At the DFT (r2SCAN) level, rhombohedral Ba₂LaTaSe₆ (#148) (remark: doubtful) shows a mean electronic relative permittivity of 8.750 and a long-wavelength refractive index (mean over directions) of 2.958. According to DFT-PBEsol, NbAs (I41md) has a volume of 17.1 Å³/atom. Measurements on NbAs (I41md) find a volume of 17.39 Å³/atom (diffraction). According to hybrid DFT (HSE06), cubic TaRu₂Ti (#225) has a density of states within about 0.2 eV of the Fermi level of 0.502 states/eV per atom and a mean Fermi velocity of 4.850 10⁵ m/s. According to SCAN, hexagonal Al₂InP₃ (#182) (remark: doubtful: it includes the strain energy of another functional's geometry) has an energy of mixing from AlP and InP in the P63/mmc structure of 89.00 meV/atom. At the r2SCAN+rVV10 level, cubic WNi₃ (#223) shows a volume of 11.7 Å³/atom. At the SOGGA level, trigonal NbMo₂RuN₄ (#156) shows a density of states within about 0.2 eV of the Fermi level of 0.533 states/eV per atom. At the PET-MAD-S 1.6 (machine-learned potential) level, monoclinic Na₃AgAu₂F₆ (#12) shows a shear modulus (Hill average) of 8.27 GPa, a Young's modulus (Hill average) of 23.30 GPa, a highest zone-centre vibration of the computed cell of 509.6 cm⁻¹, a Poisson's ratio (Hill average) of 0.408, a longitudinal speed of sound in a polycrystal of 2.909 km/s and a transverse speed of sound in a polycrystal of 1.146 km/s. According to MACE-MPA-0 (machine-learned potential), hexagonal AlB₂ (#191) (remark: without LO-TO splitting) has a highest zone-center phonon of 638 cm-1. In experiments on it, the highest zone-centre phonon is 980 cm⁻¹ (hexagonal AlB2-type, Raman scattering). At the DFT-PBEsol level, tetragonal LiO₄Cl (#121) (remark: without LO-TO splitting) shows a highest zone-center phonon of 1082 cm-1. At the DFT-PBEsol level, orthorhombic ordered GaAs₀.₈Sb₀.₂ (#44) shows a bulk modulus of 64 GPa. At the DFT (r2SCAN) level, orthorhombic In₂AlN₃ (#36) shows a lowest optical phonon at the zone centre (negative if imaginary) of 105.5 cm⁻¹, a mean lattice thermal conductivity at 300 K of 48.97 W/(m K) and a mean lattice thermal conductivity at 300 K with a single isotope of each element of 49.25 W/(m K). According to hybrid DFT (HSE06), orthorhombic B₅N₃PAs (#44) has a volume of 8.2 Å³/atom. At the HSEsol level, monoclinic Pb₇Sn₃ (#12) (on the lattice of In7Sn3) (remark: doubtful) shows a density of states within about 0.2 eV of the Fermi level of 0.372 states/eV per atom. At the hybrid DFT (HSE06) level, monoclinic BaCO₃ (#11) (at 4 GPa) shows a calculated band gap of 6.39 eV. At the PBEsol on HSE06 bands + spin-orbit coupling level, wurtzite Si₀.₅Ge₀.₅ (at 3 GPa) shows an electron mobility at 300 K (mean over directions) of 547.5 cm²/(V s), an electron mobility at 300 K (in the basal plane) of 742.2 cm²/(V s) and an electron mobility at 300 K (along c) of 157.9 cm²/(V s). At the PET-OMAD-S (machine-learned potential) level, triclinic SrAgI₆ (#2) shows a volume of 41.7 Å³/atom.